## cubic In8Bi7P (F-43m)
PBEsol results
formation energy: 0.06 eV/atom

## tetragonal ordered Mg0.5Zn0.5S (I-42d), +3% uniaxial deformation along [110], cell otherwise fixed
r2SCAN results
remark: without LO-TO splitting
highest zone-center phonon: 338 cm-1

## Ag2Te2S (C2/m)
HISS+SOC results
density of states within about 0.2 eV of the Fermi level: 0.382 states/eV per atom

## hexagonal Li2Ba2PAs (P-6m2)
r2SCAN results
remark: doubtful
electron effective mass: 0.30 m_e

## tetragonal NbMoCr2C2 (P4mm)
HSE06 results
volume: 11.0 Å³/atom

## hexagonal Nb3W3Ge2Si (P-62m)
r2SCAN results
formation energy: -0.35 eV/atom

## trigonal Al3As2Sb (P3m1)
PET-OMat-S (machine-learned potential) results
bulk modulus: 59 GPa

## monoclinic SrCa5Ga4As8 (C2)
HSE06 results
volume: 24.9 Å³/atom

## triclinic BiSb3Ge2O10 (P1)
PBEsol results
remark: doubtful: the cell and its end members may not have kept one structure
energy of mixing from Bi2GeO5 and Sb2GeO5 in the Cmc21 structure: -1.484 meV/atom

## hexagonal ScTiRu (P-62m)
PBEsol results
formation energy: -0.37 eV/atom

## tetragonal HfZrIn (P4/nmm), -1.2% (110) biaxial strain
BEEF-vdW results
volume: 23.1 Å³/atom

## tetragonal YAg2In (I4/mmm)
HISS results
density of states within about 0.4 eV of the Fermi level: 0.269 states/eV per atom

## rhombohedral YTa3Al8 (R3m)
r2SCAN results
formation energy: -0.29 eV/atom

## tetragonal Cu2MnSiSe4 (I-42m)
HSE06 results
largest spin moment on one atom: 4.562 μB

## hexagonal ordered LaTe0.5S0.5 (P63/mmc)
PBEsol results
lowest optical phonon at the zone centre (negative if imaginary): 63.15 cm⁻¹

## monoclinic H2Sn2SOI2 (Cm)
r2SCAN+rVV10 results
lowest optical phonon at the zone centre (negative if imaginary): -67.80 cm⁻¹

## orthorhombic MnPt (Pmma)
r2SCAN-L results
remark: not the ground state
formation energy: -0.46 eV/atom

## Zr2VRh (P4/mmm)
PET-OMat-S (machine-learned potential) results
volume: 18.2 Å³/atom

## NaSrP (R-3m)
SOGGA results
formation energy: -0.68 eV/atom

## chalcopyrite AgGaS2 (I-42d), -1.5% uniaxial strain along [001]
WC results
volume: 21.2 Å³/atom
lab value: unstrained AgGaS2 (I-42d): volume 21.15 Å³/atom (diffraction)

## tetragonal ordered MgS0.5Se0.5 (P-4m2)
SevenNet-0 (machine-learned potential) results
volume: 25.0 Å³/atom

## cubic K2TiNbO6 (Fm-3m)
HSE06 results
density of states within about 0.2 eV of the Fermi level: 0.398 states/eV per atom

## Ti2NAs (P63/mmc)
PBEsol results
remark: without LO-TO splitting
highest zone-center phonon: 561 cm-1

## monoclinic Pb7Se2Te5 (C2/m)
AM05 results
remark: doubtful: it includes the strain energy of another functional's geometry
formation energy: -0.43 eV/atom

## orthorhombic SiSnGe2O8 (Imm2)
r2SCAN results
formation energy: -2.02 eV/atom

## V6CO2 (P-31m)
PBEsol results
resistivity at 300 K: 49.8 μΩ cm

## monoclinic Ca2La2CuAgP4 (Cm)
r2SCAN results
volume: 24.5 Å³/atom

## monoclinic VAl (P21/m)
PET-OMAD-S (machine-learned potential) results
bulk modulus: 142 GPa

## tetragonal ordered Cs1.5Rb0.5S (P-4m2), 0.5 GPa
PBE0 results
calculated smallest direct gap: 3.610 eV

## trigonal Be3Mg3S5Te (P3m1)
PBEsol results
hole mass (harmonic mean over directions): 0.383 m_e
shear modulus (Hill average): 25.58 GPa
Young's modulus (Hill average): 67.95 GPa
elastic constant C11: 103.1 GPa
elastic constant C12: 46.48 GPa

## rhombohedral NaZr2AsTe2 (R-3m)
PBEsol results
volume: 24.5 Å³/atom

## hexagonal WRh3 (P63/mmc)
HSE06 results
density of states within about 0.4 eV of the Fermi level: 0.538 states/eV per atom